Formula & Symmetry & System & experimental value & Functional & Remark & Result \\
\hline
hexagonal VNbC2 & P-6m2, #187 & - & - & optB88-vdW & - & density of states within about 0.2 eV of the Fermi level 0.610 states/eV per atom; mean Fermi velocity 4.171 10⁵ m/s \\
trigonal MoHfC & P3m1, #156 & - & - & r2SCAN meta-GGA & - & density of states within about 0.2 eV of the Fermi level 0.487 states/eV per atom; mean Fermi velocity 2.140 10⁵ m/s; Drude plasma energy (mean over directions) 1.796 eV; Drude plasma energy (in the basal plane) 1.887 eV; Drude plasma energy (along c) 1.598 eV; resistivity times mean free path, ρλ (mean over directions) 32.66 10⁻¹⁶ Ω m² \\
L12 Pt3Sc & - & ε_[001] = +4.5%, uniaxial & - & PET-MAD-S 1.6 (machine-learned potential) & - & energy relative to the unstrained cell 16.12 meV/atom; uniaxial stress, positive in tension 7.453 GPa \\
cubic titanium & Fm-3m, #225 & - & Ti (P63/mmc): longitudinal speed of sound = 6.07 km/s (polycrystal, 295 K), transverse speed of sound = 3182 m/s (293 K); Ti (hcp, P63/mmc): Debye temperature = 426 K (0 K, calorimetric) & DFT (PBEsol) & - & longitudinal speed of sound in a polycrystal 5.854 km/s; transverse speed of sound in a polycrystal 2.789 km/s; elastic Debye temperature 366.2 K \\
rhombohedral calcium cyanamide & R-3m, #166 & at a pressure of 5 GPa & CaCN2 (F5_1 type, R-3m) at ambient pressure: a = 3.68, c = 14.88 Å; CaCN2 (trigonal, R-3m) at ambient pressure: density = 2.29 g/cm³ (293 K) & r2SCAN meta-GGA & - & lattice constant a 3.584 Å; lattice constant c 14.76 Å; density 2.430 g/cm³; mean distance to the nearest neighbour 1.521 Å; shortest distance from N to its first shell of neighbours 1.225 Å; longest distance from N to its first shell of neighbours 1.225 Å \\
trigonal HfSiC2 & P3m1, #156 & - & - & SevenNet-0 (machine-learned potential) & without LO-TO splitting & highest zone-center phonon 787 cm-1 \\
zinc-blende boron phosphide & F-43m, #216 & +1% strain along [111], no Poisson relaxation & - & PBE+D3(BJ) & - & energy relative to the unstrained cell 1.459 meV/atom; uniaxial stress, positive in tension 4.201 GPa \\
MAX-phase Ti2CGe & - & ε_[0001] = +1.5%, uniaxial & - & DFT (PBEsol) & - & mean transverse strain -0.393 % \\
rhombohedral Al3Ba3SiGe2H3 & R3, #146 & - & - & HSE06 hybrid DFT & - & computed band gap 1.15 eV \\
cubic ordered Al0.75Ga0.25Sb & P-43m, #215 & - & - & DFT-LDA & - & energy of mixing from GaSb and AlSb in the F-43m structure 3.309 meV/atom \\
Nowotny–Juza lithium zinc nitride & - & at a pressure of 15 GPa & - & PET-MAD-S 1.6 (machine-learned potential) & - & lowest optical phonon at the zone centre (negative if imaginary) 408.0 cm⁻¹; mean lattice thermal conductivity at 300 K 30.04 W/(m K); mean lattice thermal conductivity at 300 K with a single isotope of each element 40.30 W/(m K) \\
hexagonal WGe & P-6m2, #187 & - & - & DFT (PBE) & - & density of states within about 0.2 eV of the Fermi level 0.314 states/eV per atom; mean Fermi velocity 4.740 10⁵ m/s; Drude plasma energy (mean over directions) 3.489 eV; Drude plasma energy (in the basal plane) 2.906 eV; Drude plasma energy (along c) 4.431 eV; resistivity times mean free path, ρλ (mean over directions) 21.87 10⁻¹⁶ Ω m² \\
cubic Mo2WTa & Fm-3m, #225 & - & - & r2SCAN meta-GGA & doubtful & mean Fermi velocity 7.647 10⁵ m/s \\
trigonal zinc silicon nitride & P3m1, #156 & under biaxial strain of -2% in the (0001) plane & - & PBEsol+U & - & volume 9.9 Å³/atom \\
rock-salt indium monotelluride & - & at a pressure of 8 GPa & InTe (Fm-3m) at ambient pressure: a = 6.16 Å (diffraction); InTe (I4/mcm) at ambient pressure: density = 6.29 g/cm³ (298 K) & DFT (PBEsol) & - & lattice constant a 5.916 Å; density 7.778 g/cm³; mean distance to the nearest neighbour 2.958 Å; shortest distance from In to its first shell of neighbours 2.958 Å; longest distance from In to its first shell of neighbours 2.958 Å; change in volume -11.32 % \\
c-boron nitride & - & at a pressure of 4 GPa & BN (F-43m) at ambient pressure: volume = 5.91 Å³/atom (diffraction) & WC & - & volume 5.9 Å³/atom \\
InGaAl2N4 & P-42m & - & - & DFT (PBEsol) & - & bulk modulus 179 GPa \\
dolomite MgCaC2O6 & - & under biaxial strain of -3% in the (0001) plane & - & DFT (PBEsol) & - & computed smallest direct gap 5.342 eV \\
B4 magnesium oxide & - & - & MgO (NaCl-type cubic, Fm-3m): bulk modulus = 160 GPa (powder, 300 K, synchrotron XRD in diamond-anvil cell) & DFT (PBEsol) & - & bulk modulus 112 GPa \\
MgCN2 & R-3m & - & - & DFT (PBEsol) & - & electron effective mass 0.95 m_e \\
AlB2-type TiB2 & P6/mmm & at 3 GPa & TiB2 (P6/mmm) at ambient pressure: resistivity = 7 μΩ cm & DFT (PBEsol) & - & resistivity at 300 K 6.2 μΩ cm \\
palladium & - & [110], [001] shear strain component = +3.38% & - & DFT (PBEsol) & - & electron-phonon coupling constant λ 0.355; electrons' mean free path at 300 K 7.666 nm \\
gold & - & - & longitudinal speed of sound = 3240 m/s, or 3.24 km/s (293 K, hard-drawn), transverse speed of sound = 1.18 km/s, Debye temperature = 165 K (low-temperature value) & PET-OMAD-S (machine-learned potential) & - & longitudinal speed of sound in a polycrystal 3.089 km/s; transverse speed of sound in a polycrystal 0.954 km/s; elastic Debye temperature 126.0 K \\
rorisite (CaFCl) & P4/nmm, #129 & under biaxial strain of +3% in the (001) plane & unstrained CaFCl (P4/nmm): volume = 17.23 Å³/atom (diffraction) & PET-OMat-S (machine-learned potential) & - & volume 18.0 Å³/atom \\